Calculated properties

At the DFT-PBEsol level, a neutral arsenic-on-aluminum antisite defect (As<sub>Al</sub>) (next to 3 As and 1 Sb) in monoclinic ordered AlP<sub>0.2</sub>As<sub>0.4</sub>Sb<sub>0.4</sub> (Cm, #8) (30-atom simulation cell) shows a theoretical widest gap near the Fermi level of 0.365 eV and a theoretical gap between filled and empty levels of 0.365 eV. According to GFN1-xTB (tight binding), willemite-II Si3N4 (I-43d) has a theoretical widest gap near the Fermi level of 4.598 eV and a theoretical gap between filled and empty levels of 4.598 eV. Experimentally, Si3N4 (amorphous) has a band gap of 5.0 eV (298 K). According to HSE06@PBE, a niobium substitutional on tantalum (Nb<sub>Ta</sub>) in beta-TaNO (P2<sub>1</sub>/c, #14) (1 out of 8) has a theoretical widest gap near the Fermi level of 3.212 eV and a theoretical gap between filled and empty levels of 3.212 eV. Measurements on undoped TaNO (P21/c) find a band gap of 2.5 eV. According to mBJ, a carbon substitutional on nitrogen (C<sub>N</sub>) (site 7 of 8) in monoclinic ordered Ge<sub>0.5</sub>Si<sub>2.5</sub>N<sub>4</sub> (Pm, #6) (1 out of 16) (remark: doubtful) has a theoretical widest gap near the Fermi level of 2.666 eV. At the GFN1-xTB (tight binding) level, a phosphorus substitutional on selenium (P<sub>Se</sub>) (site 1 of 2) in triclinic WSeS (tungsten sulfoselenide) (P-1, #2) (1 out of 8) shows a theoretical widest gap near the Fermi level of 0.763 eV and a theoretical gap between filled and empty levels of 0.000 eV. As measured, WSeS (P3m1) has an optical gap of 1.89 eV (film, 1 layer, 4 K, reflectance contrast and photoluminescence). At the DFT-r2SCAN level, trigonal ordered Cd<sub>0.5</sub>Zn<sub>0.5</sub>S<sub>0.5</sub>Se<sub>0.5</sub> (P3m1, #156) shows a theoretical widest gap near the Fermi level of 1.204 eV and a theoretical gap between filled and empty levels of 1.204 eV. In experiments on Cd0.5Zn0.5S0.5Se0.5 (wurtzite, P63mc), the band gap is 2.43 eV (film, 300 K, optical transmission). According to DFT-PBE, a molybdenum substitutional on rhenium (Mo<sub>Re</sub>) in orthorhombic CsReO<sub>4</sub> (cesium perrhenate) (Fddd, #70) (1 out of 4) has a theoretical widest gap near the Fermi level of 4.021 eV and a theoretical gap between filled and empty levels of 0.000 eV. At the DFT-PBE level, Si substituting for Ga (site 2 of 3) in InGaN2 (Cm) (1 in 9) shows a theoretical widest gap near the Fermi level of 0.440 eV and a theoretical gap between filled and empty levels of 0.000 eV. Measurements on In0.5Ga0.5N (alloy, wurtzite, P63mc) find a band gap of 1.75 eV (film, 295 K, optical absorption). At the mBJ level, B substituting for Si in ZnSiN2 (R3m) (25% B) shows a theoretical widest gap near the Fermi level of 1.568 eV and a theoretical gap between filled and empty levels of 0.000 eV. At the PBEsol0 level, cubic GaB<sub>3</sub>P<sub>4</sub> (P-43m, #215) shows a theoretical widest gap near the Fermi level of 1.780 eV and a theoretical gap between filled and empty levels of 1.780 eV. According to HSE06@PBE, monoclinic Pb<sub>4</sub>SnSe<sub>4</sub>Te (Cm, #8) has a theoretical widest gap near the Fermi level of 0.420 eV and a theoretical gap between filled and empty levels of 0.420 eV. In the lab, Pb4SnSe4Te (alloy, Fm-3m) shows a band gap of 0.14 eV (300 K, handbook value). At the DFT-PBE level, a neutral vacancy on the lithium sublattice (V<sub>Li</sub>) (3-fold site) in rhombohedral Li<sub>2</sub>NbBiO<sub>6</sub> (R3, #146) (40-atom simulation cell) (remark: doubtful: the result may have an error that comes from the set-up or the analysis) shows a theoretical widest gap near the Fermi level of 1.337 eV.